{"compound": "Nb2BiKO6", "space_group": "P4/mmm", "method": "GGA-PBE", "lattice constant a [Å]": 4.036, "lattice constant c [Å]": 8.158, "density [g/cm³]": 6.622, "mean distance to the nearest neighbour [Å]": 2.184, "shortest distance from Bi to its first shell of neighbours [Å]": 2.849, "longest distance from Bi to its first shell of neighbours [Å]": 2.854}
{"compound": "Ba2RuTaO6", "space_group": "P4/mmm", "method": "HSE", "net magnetic moment [μB/atom]": 0.11}
{"compound": "MgZn5O6", "space_group": "P3m1", "system": "-1% uniaxial strain along [1-100]", "method": "PET-MAD-S 1.6 (machine-learned potential)", "volume [Å³/atom]": 11.8}
{"compound": "β-Mg2SiO4", "experiment": "volume = 9.61 Å³/atom (diffraction)", "method": "rigid-ion Morse (force field)", "volume [Å³/atom]": 9.9}